DFT results

HSE06 run on AgPt2Se3 [P-3m1, No. 164] finished: calculated VBM–CBM gap = 0.6 eV
r2SCAN run on LiCuAs [F-43m, No. 216] finished: calculated VBM–CBM gap = 0.0 eV
r2SCAN+rVV10 run on Na5AuSe12 [P21] finished: calculated VBM–CBM gap = 1.1 eV
HSE06 run on AgP2 [P21/c, No. 14] finished: calculated VBM–CBM gap = 1.2 eV
r2SCAN+U run on Li6CuCo2O6F3 [P-31m] finished: calculated VBM–CBM gap = 1.4 eV
HSE06 run on BaMgAs2O7 [P-1, No. 2] finished: calculated VBM–CBM gap = 5.6 eV
HSE06 run on KAgO [I4/mmm] finished: calculated VBM–CBM gap = 3.0 eV
optB86b-vdW run on PbTaS2 [P-6m2, No. 187] finished: calculated VBM–CBM gap = 0.0 eV; vs lab value: PbTaS2 (P63/mmc): band gap = 0 eV (a metal, no gap)
HSE06+D3 run on HgHCO3 [P-1, No. 2] finished: calculated VBM–CBM gap = 4.7 eV
r2SCAN run on LiRh6Si4 [P-6m2] finished: calculated VBM–CBM gap = 0.0 eV
r2SCAN+rVV10 run on Mo2O6·H2O [Cmc21] finished: calculated VBM–CBM gap = 2.2 eV
r2SCAN+rVV10 run on jacutingaite-type HgPd2Se3 finished: calculated VBM–CBM gap = 0.0 eV
HSE06 run on Ra2ZnN2 [I4/mmm, No. 139] finished: calculated VBM–CBM gap = 1.1 eV
HSE06 run on NaTl2F3 [I4/mmm, No. 139] finished: calculated VBM–CBM gap = 3.8 eV
r2SCAN run on ZrTa2Tc2Os [P-3m1, No. 164] finished: calculated VBM–CBM gap = 0.0 eV
DD-r2SCANH with spin-orbit coupling run on As2Te2S [P21/c] finished: calculated VBM–CBM gap = 1.5 eV
DD-RSH-CAM with spin-orbit coupling run on K2Hg3Se4 [Ibam] finished: calculated VBM–CBM gap = 2.5 eV
HSE06 run on Sr2ScSbO6 [P21/c] finished: calculated VBM–CBM gap = 5.7 eV
HSE06 run on InF3 [R-3c, No. 167] finished: calculated VBM–CBM gap = 6.3 eV; vs lab value: band gap = 8.2 eV
G0W0 with spin-orbit coupling run on BiSeBr [Pmn21, No. 31] finished: calculated VBM–CBM gap = 1.6 eV; vs lab value: BiSeBr (Pnma): optical gap = 1.5 eV (light polarised E parallel to c)
HSE06 run on ZnInAlO4 [R3m, No. 160] finished: calculated VBM–CBM gap = 3.6 eV
r2SCAN run on CsI2Br [R3m] finished: calculated VBM–CBM gap = 2.0 eV
r2SCAN run on LaFeRuGe2 [I-4m2, No. 119] finished: calculated VBM–CBM gap = 0.0 eV
optB86b-vdW run on rock-salt KBr [Fm-3m, No. 225] finished: calculated VBM–CBM gap = 4.4 eV; vs lab value: band gap = 7.4 eV
HSE06 run on ordered Zr0.5Ti0.5S2 [P2/m, No. 10] finished: calculated VBM–CBM gap = 1.2 eV
G0W0 with spin-orbit coupling run on Ge3Si2H2I2 [P-3m1] finished: calculated VBM–CBM gap = 2.0 eV
rev-vdW-DF2 run on Cs2NaAlP2 [Ibam, No. 72] finished: calculated VBM–CBM gap = 1.5 eV
HSE06 run on LaLuW2N6 [Pc] finished: calculated VBM–CBM gap = 1.8 eV
r2SCAN run on Zr3P [I-4, No. 82] finished: calculated VBM–CBM gap = 0.0 eV
r2SCAN run on ordered Sr0.25Ca0.75N [Cm, No. 8] finished: calculated VBM–CBM gap = 0.7 eV
r2SCAN run on tetragonal PbBi2Nb2O9 finished: calculated VBM–CBM gap = 1.6 eV; vs lab value: PbBi2Nb2O9 (Cmc21): band gap = 2.88 eV
HSE06+D3 run on RbMg2InCl6 [P63/mmc, No. 194] finished: calculated VBM–CBM gap = 4.8 eV